Experiment gives SiO2 (P42/mnm) a volume of 7.79 Å³/atom (diffraction). Calculations on rutile-type SiO<sub>2</sub> with PBEsol+D3(BJ) yield a V/N of 7.8 A^3/atom.
Calculations on C1 Ca4 Cl4 (I4/mmm) with PBEsol yield a V/N of 21.1 A^3/atom.
Experimentally, Cu2 Ni1 Sn1 (Fm-3m) has a volume of 13.26 Å³/atom (diffraction). With PBE, we obtain for Cu2 Ni1 Sn1 (F-43m) a V/N of 14.0 A^3/atom.
With PBEsol, we obtain for MgZn2-type HfAl<sub>2</sub> (biaxially strained by -0.8% in the (0001) plane) a V/N of 16.7 A^3/atom.
Calculations on Al2 Ga1 N3 (P3m1) (biaxially strained by -0.75% in the (10-10) plane) with PBE yield a V/N of 10.9 A^3/atom.
Calculations on CuAu-ordered Ga<sub>2</sub>AsSb (P-4m2) (under uniaxial strain of +1% in the [001] direction) with CHGNet 0.3.0+D3(BJ) (machine-learned potential) yield a V/N of 25.2 A^3/atom.
With LDA, we obtain for Pt3 S1 Se5 (P3m1) (biaxially strained by +1% in the (0001) plane) a V/N of 19.1 A^3/atom.
With PET-MAD-S 1.6 (machine-learned potential), we obtain for zinc-blende AlP (F-43m) (at 1.5 GPa) a V/N of 20.2 A^3/atom.